Computed values

formula & space group & functional & calculated energy gap [eV] & observed \\
\hline
Li$_{5}$Hg$_{2}$Bi$_{5}$ & I4mm, #107 & r2SCAN+rVV10 & 0.00 & - \\
Na2TiO3 & C2/c & HSE06 & 5.38 & - \\
ScNb$_{4}$C$_{5}$ & I4/m, #87 & r2SCAN & 0.00 & - \\
AgP2 & P21/c & HSE06 & 1.16 & - \\
Li2PbGeS4 & I-42m & an optimally tuned hybrid with spin-orbit coupling & 2.46 & optical gap = 2.41 eV (reported as an indirect gap, at an unstated temperature) \\
barium chloride iodide (BaICl) & Pnma, #62 & HSE06 & 4.65 & - \\
Rb2AgPdCl5 & I4mm & HSE06 & 1.48 & - \\
TaRh2Ir & I4/mmm & r2SCAN & 0.00 & - \\
antimony sesquioxide (Sb$_{2}$O$_{3}$) & P2$_{1}$/m, #11 & HSE06+D3 & 3.61 & Sb2O3 (senarmontite, Fd-3m): band gap = 4.2 eV \\
RhSn & P2$_{1}$/c, #14 & r2SCAN & 0.00 & - \\
ordered CsCdI$_{0.5}$Br$_{2.5}$ & I422, #97 & HSE06 & 1.72 & - \\
BeGeN$_{2}$ & P-4m2, #115 & HSE06 & 4.36 & BeGeN2 (Pmc21): band gap = 4.9 eV (powder, diffuse reflectance) \\
Rb3ReN3 & C2/m & HSE06 & 2.32 & - \\
Ga2AsSeI & Pmn21 & HSE06 & 1.56 & - \\
Rb$_{2}$K$_{2}$BeP$_{2}$ & R-3m, #166 & HSE06 & 1.69 & - \\
SnSbTe & P4/nmm, #129 & r2SCAN & 0.00 & - \\